evGW0@r2SCAN run on tungsten molybdenum selenide W2MoSe6 (P-6m2, no. 187), -1.5% (0001) biaxial strain finished: calculated band gap = 1.58 eV
HSEsol run on CI3F3Ge (C2/m, no. 12) finished: calculated band gap = 3.26 eV
HSE06@PBE run on RbAuH2S2 (Pm) finished: calculated band gap = 2.15 eV
vdW-DF2 run on gold trichloride (P21/c, no. 14), at 4 GPa finished: calculated band gap = 0.54 eV
HSE06 hybrid DFT run on intermetallic Al3CoNi (P3m1, no. 156), at the lattice parameters of Al3NiPt finished: calculated band gap = 0.00 eV
TASK run on intermetallic CaAuBi (P63/mmc, no. 194) finished: calculated band gap = 0.00 eV
r2SCAN meta-GGA run on rubidium gold carbide RbAuC2 (P42/mmc, no. 131) (remark: doubtful: two programs disagree under PBEsol) finished: calculated band gap = 2.22 eV
HSE06 hybrid DFT run on intermetallic NbPt (P4/nmm, no. 129), at the lattice parameters of NbCu finished: calculated band gap = 0.00 eV; vs experiment: unstrained NbPt (phase not stated): band gap 0 eV (a metal, no gap)
GW (G0W0@PBEsol) run on ordered Sn0.5Ge0.5S0.5Se0.5 (P21/m, no. 11) finished: calculated band gap = 1.09 eV
DFT (PBEsol) run on intermetallic Fe7Ir3PdNi3 (P4mm, no. 99) finished: calculated band gap = 0.00 eV
M05 run on ZrMgK2Se3S (P1, no. 1) finished: calculated band gap = 2.69 eV
HSE06+D3 run on C18H12Br4 (P-1, no. 2), -1.2% (001) biaxial strain finished: calculated band gap = 2.18 eV
HSE06 hybrid DFT run on In4GaPAs4 (Imm2) finished: calculated band gap = 0.58 eV
HSE06 hybrid DFT run on CuAlSSe (P1), P1 order with 58% unlike pairs finished: calculated band gap = 2.66 eV
HSE06 hybrid DFT run on magnesium zirconate (R-3c, no. 167) finished: calculated band gap = 5.79 eV
DFT-LDA run on Na3CrBr6 (P-31c), on the lattice of Na3CrCl6 finished: calculated band gap = 1.48 eV
DFT (PBEsol) run on RuZn7 (Fm-3m), -1% uniaxial strain along [001] finished: calculated band gap = 0.00 eV
TASK run on CdZn6Se7 (R3m), +1.5% biaxial strain in the (0001) plane finished: calculated band gap = 2.38 eV
HSEsol run on NpGa3 (P4/mmm), +0.75% uniaxial strain along [110] (remark: not the ground state) finished: calculated band gap = 0.00 eV
r2SCAN meta-GGA run on intermetallic Re3Fe7Ni2Pd2 (P4mm, no. 99), at the lattice parameters of Mn3Fe7Ni2Pd2 finished: calculated band gap = 0.00 eV
HSE06 hybrid DFT run on ordered CaHg3S2.5Se1.5 (P3m1, no. 156) finished: calculated band gap = 0.43 eV
DFT (PBEsol) run on tantalum niobium oxide TaNbO5 (Pm, no. 6) finished: calculated band gap = 1.77 eV
RS-DDH run on nitrogen dioxide (P-1, no. 2), at 4.5 GPa finished: calculated band gap = 5.65 eV
HSE06 hybrid DFT run on lanthanum copper oxide LaCuO2 (P63/mmc, no. 194) finished: calculated band gap = 3.93 eV
r2SCAN meta-GGA run on intermetallic Ca8Ni3Pt (Pm, no. 6), -1.6% axial strain in the [001] direction finished: calculated band gap = 0.00 eV
r2SCAN meta-GGA run on Hf4Fe3Co (Pmmm) finished: calculated band gap = 0.00 eV
HSE06 hybrid DFT run on germanium diselenide (I-42d, no. 122), +2.4% (001) biaxial strain finished: calculated band gap = 2.70 eV; vs experiment: unstrained GeSe2 (amorphous): optical gap 2.2 eV (optical absorption)
HSE06 hybrid DFT run on Cs2O, sheet finished: calculated band gap = 1.27 eV
HSE06 hybrid DFT run on ordered MgPbSb0.5P0.5As (P1, no. 1) finished: calculated band gap = 0.34 eV
HSE06+D3(BJ) run on titanium trisulfide (Cmcm, no. 63) finished: calculated band gap = 1.02 eV; vs experiment: TiS3 (P21/m): band gap 1.0 eV
HSE06 hybrid DFT run on BiSn2SbS5 (Cmc21, no. 36) finished: calculated band gap = 0.60 eV
PBEsol+DMFT run on chromium bismuth sulfide CrBiS2 (C2/m, no. 12) finished: calculated band gap = 0.00 eV